Q: What does r²SCAN give for a randomly mixed alloy of Ti₂AlC₀.₇₅N₀.₂₅ (space group P6₃/mmc)?
A: The formation enthalpy is -0.93 eV per atom.

Q: What does r²SCAN give for Ag3AsS3 (space group C2/c)?
A: The formation enthalpy is -0.17 eV per atom.
When Ag3AsS3 (R3c) is measured, the formation enthalpy is -111.3 kJ/mol (powder, 298 K, high-temperature reaction calorimetry).

Q: What does r²SCAN+rVV10 give for IrPSeS3 (space group C2/m)?
A: The formation enthalpy is -0.35 eV per atom.

Q: What does r²SCAN give for a randomly mixed alloy of ScPt₀.₂₃₈Ni₀.₇₆₂Sn (space group P6̄2m)?
A: The formation enthalpy is -0.74 eV per atom.